{"compound": "Ga7InSi8O28", "space_group": "P1", "method": "DFT (r2SCAN)", "formation energy [eV/atom]": -2.55}
{"compound": "dehydroxylated pyrophyllite (Al2Si4O11)", "space_group": "P-1", "method": "r²SCAN+rVV10", "density [g/cm³]": 2.62, "energy above competing phases [meV/atom]": 56, "cohesive energy [eV/atom]": 6.52}
{"compound": "AlSbO3", "space_group": "R3m", "method": "DFT (r2SCAN)", "formation energy [eV/atom]": -2.24}
{"compound": "Be2Sn2AsP3", "space_group": "C2", "system": "Ti on Sn's site", "method": "the study of a defect (r²SCAN, along one configuration coordinate)", "width of the defect's emission band at half its height, at 300 K [eV]": 0.16}
{"compound": "Zr2Sb2H", "space_group": "P-4m2", "method": "r²SCAN+rVV10", "volume [Å³/atom]": 19.1}
{"compound": "Hf4CN2", "space_group": "C2/m", "method": "hybrid DFT (HSE06)", "calculated band gap [eV]": 0.00}
{"compound": "312 MAX phase SnHf3C2(0001) slab", "method": "DFT (r2SCAN)", "surface energy [J/m2]": 1.93}
{"compound": "Au5Pt(11-2) slab", "space_group": "C2/m", "method": "DFT (r2SCAN)", "surface energy [J/m2]": 0.97}
{"compound": "Mg2RhIn5", "space_group": "Cmcm", "system": "(001) surface", "method": "RPBE", "adsorption energy of H by RPBE [eV]": 0.48, "adsorption energy of OH by RPBE [eV]": -0.13, "adsorption energy of H less that of OH by RPBE [eV]": 0.62}
{"compound": "Mg4Te3S", "space_group": "Pmm2", "method": "DFT (r2SCAN)", "volume [Å³/atom]": 30.6}
{"compound": "Zr5HfC4", "space_group": "C2/m", "system": "compare: mixture", "method": "DFT (PBEsol)", "volume in PBEsol [Å³ per atom]": 15.10, "formation energy in PBEsol [eV per atom]": -0.778}
{"compound": "SnBeAg2S4", "space_group": "I-42m", "method": "DFT (r2SCAN)", "density [g/cm³]": 4.63, "energy above competing phases [meV/atom]": 36, "cohesive energy [eV/atom]": 3.59}
{"compound": "V3InO9", "space_group": "C2/c", "method": "r²SCAN+U", "shear modulus [GPa]": 21, "Young's modulus [GPa]": 52}
{"compound": "NdKTe2", "space_group": "R-3m", "method": "r²SCAN+rVV10", "volume [Å³/atom]": 37.0, "experimental value": "volume 36.97 Å³/atom (diffraction)"}
{"compound": "Ag2CdSiS4", "space_group": "Pmn21", "system": "Pt on Ag's site", "method": "r²SCAN, against HSE06's band edges", "defect's donor level, below the conduction-band bottom [eV]": 1.52, "defect's acceptor level, above the valence-band top [eV]": 1.16, "defect's deepest level, from the nearer band edge [eV]": 1.04, "peak of the defect's emission [eV]": 0.63, "defect's classical barrier to capture [eV]": 0.18}
{"compound": "YLiS2", "space_group": "R-3m", "method": "DFT (r2SCAN)", "electronic permittivity by r2SCAN": 5.36}